First-principles data

Calculations on 1T-TiTe2 with MS2 yield a magnetic moment per atom of 0.00 Bohr magnetons per atom.
With PBEsol, we obtain for CrCuO2 (R-3m) (remark: in its own antiferromagnetic order) a magnetic moment per atom of 0.00 Bohr magnetons per atom.
With optB86b-vdW, we obtain for Bi4Pd3Ce3 (I-43d) a magnetic moment per atom of 0.00 Bohr magnetons per atom.
Calculations on Ni3Si (Pm-3m) with r²SCAN+D4 yield a magnetic moment per atom of 0.00 Bohr magnetons per atom.
With vdW-DF3-opt2, we obtain for MnPb2O4 (P-42_1c) (remark: in its own antiferromagnetic order) a magnetic moment per atom of 0.00 Bohr magnetons per atom.
With r²SCAN, we obtain for Ba2GdInSe5 (Cmc21) (remark: in its own antiferromagnetic order) a magnetic moment per atom of 0.00 Bohr magnetons per atom.
Calculations on Cr2O3 (R-3c) with revPBE (remark: in its own antiferromagnetic order) yield a magnetic moment per atom of 0.00 Bohr magnetons per atom.
Calculations on Bi2Fe4O9 (Pbam) with vdW-DF-cx (remark: in its own antiferromagnetic order) yield a magnetic moment per atom of 0.00 Bohr magnetons per atom.
With vdW-DF2, we obtain for D03 GaFe3 (Fm-3m) a magnetic moment per atom of 1.59 Bohr magnetons per atom.
With r²SCAN0, we obtain for CoZr2 (I4/mcm) a magnetic moment per atom of 0.00 Bohr magnetons per atom.
With r²SCANh, we obtain for gadolinium orthoferrite (FeGdO3) (remark: in its own antiferromagnetic order) a magnetic moment per atom of 0.00 Bohr magnetons per atom. Measurements on FeGdO3 (Pnma) find a saturation moment per atom of 0.0098 μB (orthoferrite, in a saturating field, weak ferromagnetic moment of canted antiferromagnet).
With rVV10, we obtain for dioptase (CuSiO3·H2O) (remark: in its own antiferromagnetic order) a magnetic moment per atom of 0.00 Bohr magnetons per atom.
With PBEsol, we obtain for CeSi (Pnma) a magnetic moment per atom of 0.27 Bohr magnetons per atom. Experiment gives CeSi (Pnma) a saturation moment per atom of 0.875 μB (orthorhombic FeB-type, single crystal).
Calculations on VNaSi2O6 (C2/c) with rVV10 (remark: in its own antiferromagnetic order) yield a magnetic moment per atom of 0.00 Bohr magnetons per atom.
With vdW-DF2, we obtain for half-Heusler SnIrMn (remark: in its own antiferromagnetic order) a magnetic moment per atom of 0.00 Bohr magnetons per atom.
Calculations on ZnEuGeS4 (Fddd) with LDA (remark: in its own antiferromagnetic order) yield a magnetic moment per atom of 0.00 Bohr magnetons per atom.